DFT results

Fe5Ga (C2/m), +1.6% uniaxial strain along [010]
functional: DFT-PBEsol
volume per atom: 11.4 Å^3/atom

Hf2N2S (P-3m1, #164)
functional: PET-MAD-S 1.6 (machine-learned potential)
volume per atom: 14.2 Å^3/atom

Sc2RhNi (P4/mmm, #123)
functional: optB86b-vdW
volume per atom: 16.0 Å^3/atom

FeCd2Ag (P4/mmm, #123), +2% biaxial strain parallel to (001)
functional: DFT-PBEsol
volume per atom: 16.8 Å^3/atom

Li2TlAlSe4 (I-4, #82), -3% biaxial strain parallel to (001)
functional: vdW-DF-C09
volume per atom: 24.6 Å^3/atom

GaAl2N3 (I4/mmm, #139), 10 GPa
functional: r2SCANh
volume per atom: 8.3 Å^3/atom

ordered W0.5Mo0.5Si0.5Ge1.5 (Cm, #8), +1% [100] uniaxial strain
functional: DFT-PBEsol
volume per atom: 14.6 Å^3/atom

Ba2Ir (P63mc, #186)
functional: r2SCAN+SOC
volume per atom: 43.7 Å^3/atom

ordered SrZn2In0.5Ga0.5Ge (Amm2, #38)
functional: r2SCAN+SOC
volume per atom: 21.0 Å^3/atom

MgCN2 (R-3m, #166)
functional: MACE-MPA-0 (machine-learned potential)
volume per atom: 11.5 Å^3/atom

ScSbO4 (P21/c, #14)
functional: r2SCAN+D3(BJ)
volume per atom: 11.7 Å^3/atom

CoSi (P63/mmc, #194)
functional: DFT (LDA)
volume per atom: 11.7 Å^3/atom

ordered AgIn0.5Ga0.5Te2 (I-4, #82), 8 GPa
functional: rev-vdW-DF2
volume per atom: 29.1 Å^3/atom

Hf4SnC2Se (P-6m2)
functional: vdW-DF
volume per atom: 17.4 Å^3/atom

ZrPtS2Se2 (P-3m1, #164)
functional: r2SCAN+D3(BJ)
volume per atom: 22.3 Å^3/atom

TiNbMo6 (P4/mmm, #123)
functional: SCAN
volume per atom: 15.8 Å^3/atom

Ta4CoCuAl4 (Amm2, #38)
functional: hybrid DFT (HSE06)
volume per atom: 15.4 Å^3/atom

ordered Ba0.5Ca0.5As (P-6m2, #187), +1% [1-100] uniaxial strain
functional: optB88-vdW
volume per atom: 31.8 Å^3/atom

CoNiGa2 (P4/mmm, #123)
functional: hybrid DFT (HSE06)
remark: doubtful
volume per atom: 12.2 Å^3/atom

hcp Au
functional: DFT-PBEsol
volume per atom: 17.0 Å^3/atom
measured: volume 17.77 Å³/atom (diffraction)

HSbS2 (C2/m, #12), +0.8% biaxial strain parallel to (010)
functional: PBEsol+D3(BJ)
volume per atom: 18.9 Å^3/atom

CuAu-ordered Ga0.5Al0.5N, 12 GPa
functional: PET-OMat-S (machine-learned potential)
volume per atom: 10.6 Å^3/atom

CuGa3P2Te2 (P-4m2, #115)
functional: DFT (r2SCAN)
volume per atom: 23.6 Å^3/atom

CaMnSn (P4/nmm, #129)
functional: PET-OMat-S (machine-learned potential)
volume per atom: 25.4 Å^3/atom
measured: volume 25.16 Å³/atom (diffraction)

Hf2PbAs3 (P-4m2, #115)
functional: HISS
volume per atom: 20.6 Å^3/atom

HfSn3SSe7 (P3m1, #156), +1.2% biaxial strain parallel to (0001)
functional: r2SCAN+D3(BJ)
volume per atom: 26.0 Å^3/atom

MgTiN2 (Pmmn, #59)
functional: DFT (LDA)
volume per atom: 11.6 Å^3/atom

InAl2As3 (Imm2, #44), -1.2% biaxial strain parallel to (001)
functional: PET-MAD-S 1.6 (machine-learned potential)
volume per atom: 24.3 Å^3/atom

V2In (I4/mmm), -1% biaxial strain in the (001) plane
functional: DFT (LDA)
volume per atom: 14.9 Å^3/atom

ordered Mg0.5Hg0.5SnAs2 (I-4, #82)
functional: DFT (r2SCAN)
volume per atom: 28.0 Å^3/atom

LuPdP (Amm2)
functional: SevenNet-0 (machine-learned potential)
volume per atom: 18.3 Å^3/atom

HfNiP (P63/mmc)
functional: DFT (r2SCAN)
volume per atom: 14.3 Å^3/atom